Within MEAM (force field), 4H-SiC (space group P63mc) (+1.6% uniaxial strain along [11-20]) is found to have a cell volume per atom of 10.4 Å3/atom. As measured, unstrained SiC (24-layer polytype, R3m) has a volume of 10.37 Å³/atom (diffraction).